Computed values

Ba8NiPd2 (C2/m, monoclinic)
functional: r²SCAN+rVV10
electronic density of states at the Fermi level N(EF): 0.64 per eV per atom

CaAu6Zn2 (P6/mmm)
functional: r2SCAN
formation enthalpy: -0.31 eV/atom

scheelite-type NdAsO4
functional: r2SCAN
effective mass of electrons: 0.74 m0

SrMg3Si2 (C2/m, monoclinic)
functional: r2SCAN
elastic constant C44: 42.2 GPa
elastic constant C55: 36.0 GPa
elastic constant C66: 33.6 GPa
elastic constant C15: 2.7 GPa
elastic constant C25: -5.3 GPa
elastic constant C35: 0.1 GPa

MgAgAu4 (C2/m)
functional: r2SCAN
average volume per atom: 17.4 Å3/atom

Ag6Au5Zn (C2/m, monoclinic)
functional: r2SCAN
Ag 4d projected DOS at the Fermi level (states/eV per Ag atom): 0.040
Au 5d projected DOS at the Fermi level (states/eV per Au atom): 0.090
Zn 3d projected DOS at the Fermi level (states/eV per Zn atom): 0.005

CuCrHfS4 (Cm, monoclinic)
functional: HSE06
calculated E_gap: 1.62 eV

Sc4PdGa3 (P4/mmm, tetragonal)
functional: r2SCAN
4p-projected electron count per Ga site in the occupied bands: 2.4
normalized first moment of the occupied Ga 4p projected density of states about EF: -2.70 eV

Y6In5Al (Cmmm, orthorhombic)
functional: r2SCAN
hyperbolic bandwidth: 0.00 eV
average interband ε₂ between 800 and 2500 nm: 29

NH4Ni(HCO2)Cl2 (C2/c)
functional: HSE06
calculated Eg^dir: 5.20 eV

Sm-type Gd
functional: r2SCAN
optical reflectivity R at 450 nm: 49 %
optical reflectivity R at 550 nm: 49 %
optical reflectivity R at 633 nm: 48 %
optical reflectivity R at 650 nm: 50 %

YZn3 (Cmcm, orthorhombic)
functional: r2SCAN
absorption cross section per particle volume (C_abs/V) for a small sphere immersed in water, 400 to 700 nm: 15 μm²/μm³
absorption cross section per particle volume (C_abs/V) for a small sphere immersed in water, 700 to 1350 nm: 5.3 μm²/μm³

SrZn2Sb2 (Amm2)
functional: r²SCAN+rVV10
principal EFG component Vzz at the Sr site: -3.57 ×10²¹ V/m²
Sr-site field-gradient asymmetry parameter: 0.05
size of the Sr NMR quadrupolar coupling CQ: 26.3 MHz
position of the highest-frequency peak in the strontium NQR spectrum: 4.39 MHz

Cu2ZrTeSe2 (C2/m, monoclinic)
functional: r2SCAN
5p-projected electron count per Te site in the occupied bands: 4.4
Te 5p-band center vs. VBM (occupied states): -2.77 eV
4p-projected electron count per Se site in the occupied bands: 4.7
Se 4p-band center vs. VBM (occupied states): -3.60 eV

YBiFe2O6 (R3)
functional: r²SCAN+U shifted to the HSE06 gap
ordinary refractive index at 589 nm: 2.49
refractive index along the c axis at 589 nm: 2.39

V4Cr2Si3C3 (C2/c)
functional: r2SCAN
electronic density of states at the Fermi level N(EF): 0.54 per eV per atom

ScPdAl (P-62m, hexagonal)
functional: r2SCAN
free-carrier plasma energy without interband screening: 3.93 eV
lowest principal unscreened plasma frequency: 3.19 eV
lowest plasmon energy: 12.28 eV
plasmonic quality factor −ε1/ε2 at 633 nm: 0.07
solar energy absorption of an opaque layer: 41 %
T_vis of a 10 nm film: 24 %

LaNi3Cu2 (P6/mmm)
functional: r2SCAN
calculated E_gap: 0.00 eV
measured: band gap 0 eV (Haucke compound, a metal, no gap)

MgInGa4 (Immm, orthorhombic)
functional: r2SCAN
optical reflectivity R at 450 nm: 82 %
optical reflectivity R at 550 nm: 77 %
optical reflectivity R at 633 nm: 73 %
optical reflectivity R at 650 nm: 72 %

C3H5N9O4 (P21/m, monoclinic)
functional: r²SCAN+rVV10
average volume per atom: 9.2 Å3/atom
measured: volume 9.85 Å³/atom (296 K, diffraction)

Hf6RuSb2 (P-62m, hexagonal)
functional: r2SCAN
perceptual lightness L*: 77
a* value: -1
CIELAB b* (+ yellow, − blue): 3
C* (CIELAB color): 3

Tl2CmP2S7 (C2/m, monoclinic)
functional: HSE06
calculated E_gap: 3.04 eV

GdTcSi (P4/nmm, tetragonal)
functional: r2SCAN
average volume per atom: 20.2 Å3/atom

SrCoAl6 (P4/mmm)
functional: r2SCAN
average volume per atom: 18.9 Å3/atom